Task: estimate the r2SCAN result for Sn$_{2}$Ge$_{3}$CSi$_{4}$ (space group Cm, no. 8).
Answer: mean atomic volume 21.2 Å^3/atom

Task: estimate the EAM (force field) result for PtCuAl$_{4}$ (space group I422, no. 97).
Answer: mean atomic volume 16.2 Å^3/atom

Experiment gives GaS (P63/mmc) a volume of 21.57 Å³/atom (diffraction).
Q: What does PET-OMat-S+D3(BJ) (machine-learned potential) give for GaS (space group P63mc)?
A: The mean atomic volume is 21.4 Å^3/atom.

Task: estimate the SevenNet-0 (machine-learned potential) result for Cu$_{2}$Ti$_{3}$CrS$_{8}$ (space group R$\bar{3}$m, no. 166).
Answer: mean atomic volume 17.8 Å^3/atom

Task: estimate the PET-MAD-S 1.6 (machine-learned potential) result for Sc$_{4}$AlInN$_{6}$ (space group Pmmn, no. 59).
Answer: mean atomic volume 11.1 Å^3/atom

Q: What does PBEsol give for InAlPAs (space group Pm, no. 6)?
A: The mean atomic volume is 24.1 Å^3/atom.

Q: What does LDA give for zincblende Sn$_{0.5}$Ge$_{0.5}$?
A: The mean atomic volume is 27.3 Å^3/atom.

Task: estimate the PET-OMat-S+D3(BJ) (machine-learned potential) result for BiSbTe$_{3}$ (space group P2$_{1}$/m, no. 11).
Answer: mean atomic volume 32.9 Å^3/atom